First-principles data

With PET-OMAD-S (machine-learned potential), we obtain for α-CuInSe<sub>2</sub> (remark: without LO-TO splitting) a top zone-centre optical mode of 208 1/cm. In the lab, it shows a highest zone-centre phonon of 212 cm⁻¹ (unpolarised far-infrared reflectivity).
With PET-MAD-S 1.6 (machine-learned potential), we obtain for Ag2 Ga2 Y1 (No. 139) (remark: without LO-TO splitting) a top zone-centre optical mode of 260 1/cm.
With PET-OMAD-S (machine-learned potential), we obtain for Hf2 Mo2 V1 (No. 166) (+2.4% [11-20] uniaxial strain) (remark: without LO-TO splitting) a top zone-centre optical mode of 223 1/cm.
Calculations on ordered InGa<sub>0.5</sub>Al<sub>0.5</sub>Sb<sub>0.5</sub>As<sub>2.5</sub> (No. 8) (+1.5% [001] uniaxial strain) with SevenNet-0 (machine-learned potential) (remark: without LO-TO splitting) yield a top zone-centre optical mode of 292 1/cm.
With DFT (r2SCAN), we obtain for InCl (Cmcm) (-0.75% biaxial strain in the (001) plane) (remark: without LO-TO splitting) a top zone-centre optical mode of 136 1/cm.
With DFT-PBEsol, we obtain for Al1 Cu2 Ta1 (No. 123) (remark: without LO-TO splitting) a top zone-centre optical mode of 351 1/cm.
With r2SCAN+D3(BJ), we obtain for Bi2 O1 S2 (No. 129) (remark: without LO-TO splitting) a top zone-centre optical mode of 485 1/cm.
With DFT-PBEsol, we obtain for Mo1 Si2 Ti3 (No. 42) (remark: without LO-TO splitting) a top zone-centre optical mode of 466 1/cm.
Calculations on La2 Ni1 Te1 (No. 166) (in the unit cell of La<sub>2</sub>PtTe) with HSE03 (remark: without LO-TO splitting) yield a top zone-centre optical mode of 133 1/cm.
Calculations on C5 Ti4 (No. 87) (in the unit cell of Ti<sub>4</sub>O<sub>5</sub>) with MACE-MPA-0 (machine-learned potential) (remark: without LO-TO splitting) yield a top zone-centre optical mode of 645 1/cm.
With DFT (r2SCAN), we obtain for Br1 Ca1 H1 O1 (No. 186) (in the unit cell of SrHOBr) (remark: without LO-TO splitting) a top zone-centre optical mode of 3727 1/cm.
With rev-vdW-DF2, we obtain for Pt1 S2 Se2 Sn1 (No. 164) (-2% (0001) biaxial strain) (remark: without LO-TO splitting) a top zone-centre optical mode of 328 1/cm.
Calculations on Cu5Ge (Cmmm) (on the lattice of Cu5Si) with DFT-PBEsol (remark: without LO-TO splitting) yield a top zone-centre optical mode of 259 1/cm.
With DFT-PBEsol, we obtain for Be1 Se2 Te3 Zn4 (No. 8) (remark: without LO-TO splitting) a top zone-centre optical mode of 481 1/cm.
With PET-OMat-S (machine-learned potential), we obtain for Au2 Ba3 P3 Pt1 (No. 155) (remark: without LO-TO splitting) a top zone-centre optical mode of 287 1/cm.
Calculations on Ag1 La5 (No. 123) (+1% (110) biaxial strain) with hybrid DFT (HSE06) (remark: without LO-TO splitting) yield a top zone-centre optical mode of 93 1/cm.
With DFT (r2SCAN), we obtain for Al1 In1 S3 (No. 161) (-4.5% [0001] uniaxial strain) (remark: without LO-TO splitting) a top zone-centre optical mode of 387 1/cm.
With SG4, we obtain for Rb2KTeH (P4/mmm) (+3% uniaxial strain along [100], other dimensions held) (remark: without LO-TO splitting) a top zone-centre optical mode of 684 1/cm.
With PET-MAD-S 1.6 (machine-learned potential), we obtain for O6 Si2 Zr1 (No. 162) (remark: without LO-TO splitting) a top zone-centre optical mode of 830 1/cm.
Calculations on As4 Be1 Hg1 Sn2 (No. 121) with PET-MAD-S 1.6 (machine-learned potential) (remark: without LO-TO splitting) yield a top zone-centre optical mode of 488 1/cm.
With DFT-PBEsol, we obtain for C15 NbCr2 (Fd-3m) (+0.8% uniaxial strain along [001]) (remark: without LO-TO splitting) a top zone-centre optical mode of 414 1/cm.
Calculations on ordered Sr<sub>0.5</sub>Ca<sub>0.5</sub>Au (No. 225) with DFT (r2SCAN) (remark: without LO-TO splitting) yield a top zone-centre optical mode of 168 1/cm.
Calculations on HfIn3N4 (Pm-3m) (-0.8% biaxial strain in the (110) plane) with MACE-MPA-0 (machine-learned potential) (remark: without LO-TO splitting) yield a top zone-centre optical mode of 420 1/cm.
Calculations on CoMn (Pm-3m) with vdW-DF (remark: without LO-TO splitting) yield a top zone-centre optical mode of 241 1/cm.
With rVV10, we obtain for ordered Hf<sub>0.5</sub>Zr<sub>0.5</sub>SSe (No. 12) (in the unit cell of HfVS<sub>2</sub>Se<sub>2</sub>) (remark: without LO-TO splitting) a top zone-centre optical mode of 319 1/cm.
With DFT (r2SCAN), we obtain for RbLiZnF6 (P312) (+1.5% uniaxial strain along [0001]) (remark: without LO-TO splitting) a top zone-centre optical mode of 488 1/cm.
Calculations on Br5 Cl1 Cs2 Li4 (No. 121) (at 1 gigapascals) with PET-OMat-S+D3(BJ) (machine-learned potential) (remark: without LO-TO splitting) yield a top zone-centre optical mode of 416 1/cm.
With MACE-MPA-0 (machine-learned potential), we obtain for Au1 Li1 P2 (No. 8) (remark: without LO-TO splitting) a top zone-centre optical mode of 412 1/cm.
Calculations on As1 Sc4 Se3 (No. 65) (+1% (001) biaxial strain) with DFT (r2SCAN) (remark: without LO-TO splitting) yield a top zone-centre optical mode of 259 1/cm.
Calculations on Al3 Mg1 Sr1 (No. 119) with DFT (r2SCAN) (remark: without LO-TO splitting) yield a top zone-centre optical mode of 349 1/cm.
With DFT-PBEsol, we obtain for Y5Ag (P4/mmm) (remark: without LO-TO splitting) a top zone-centre optical mode of 134 1/cm.
Calculations on C5 Mo1 Si3 Ti1 (No. 156) with PET-OMat-S (machine-learned potential) (remark: without LO-TO splitting) yield a top zone-centre optical mode of 803 1/cm.